First-principles data

Calculations on Y4Te3S4 (space group No. 12) (+3.6% shear strain between [100] and [010]) with HISS yield a calculated band gap of 2.39 eV. With PBEsol, we obtain for Tl2ThSnS4 (space group No. 10) a lowest ω_opt(Γ) (< 0 if imaginary) of 29.58 cm⁻¹. Calculations on Hf4RhIn (space group P4/mmm) with HSE06 yield a bulk modulus K of 129 GPa. Calculations on RhPt3 (space group No. 221) with PBEsol (remark: without LO-TO splitting) yield a highest phonon wavenumber at q = 0 (without LO–TO splitting) of 211 cm⁻¹. With HSE06, we obtain for Al2PAsO8 (space group Cmmm) (+3.6% shear strain between [001] and [100]) a ⟨d_NN⟩ of 1.741 Å, a shortest center-to-vertex distance in the P coordination polyhedron of 1.686 Å and a longest center-to-vertex distance in the P coordination polyhedron of 1.734 Å. Calculations on LiOsF6 (space group P312) with GAM yield a lowest ω_opt(Γ) (< 0 if imaginary) of 108.3 cm⁻¹. Calculations on Ta2ZrSi3C6 (space group No. 156) with HSE06 yield a calculated band gap of 0.00 eV. With HSE06, we obtain for Nb2W3Mo4 (space group P-3m1) (-1% biaxial strain in the (0001) plane) a mean atomic volume of 15.8 A^3/atom. Calculations on Ta2Ti2C3 (space group No. 160) with optPBE-vdW yield a mean atomic volume of 12.1 A^3/atom. Calculations on AgAlTe2 (space group Pmn21) (+1.6% biaxial strain in the (100) plane) with PBEsol yield a mean atomic volume of 30.6 A^3/atom. When unstrained AgAlTe2 (I-42d) is measured, the volume is 29.31 Å³/atom (diffraction). Calculations on Ti4NbCo (space group No. 123) with MACE-MPA-0 (machine-learned potential) (remark: doubtful: it relaxed to a cell whose proportions differ from the given one's by over 8%) yield a bulk modulus K of 144 GPa. With PET-OMat-S (machine-learned potential), we obtain for LaZrC (space group No. 59) a VRH shear modulus G of 26.30 GPa, a modulus of elasticity (Hill average) of 62.59 GPa, a Poisson's ratio from the Hill-averaged bulk and shear moduli of 0.190, a longitudinal wave speed c_L in a polycrystal of 3.413 km s⁻¹, an aggregate shear-wave velocity V_S of 2.112 km s⁻¹ and a Debye temperature derived from elastic moduli of 244.8 K. With PET-OMat-S (machine-learned potential), we obtain for TiNbRu3Ga (space group No. 38) (-3% uniaxial strain along [001]) a mean atomic volume of 14.7 A^3/atom. Calculations on Zr6AlSn (space group No. 123) with r²SCAN yield a calculated band gap of 0.00 eV. With r²SCAN, we obtain for KTlPb2Cl6 (space group No. 146) (+1% biaxial strain in the (10-10) plane) a lowest ω_opt(Γ) (< 0 if imaginary) of 38.54 cm⁻¹, a mean electronic dielectric constant ε_∞ of 3.502 and a directionally averaged long-wavelength refractive index of 1.871. Calculations on SbSO (space group No. 139) (-1% uniaxial strain along [110]) with HISS (remark: without LO-TO splitting) yield a highest phonon wavenumber at q = 0 (without LO–TO splitting) of 568 cm⁻¹.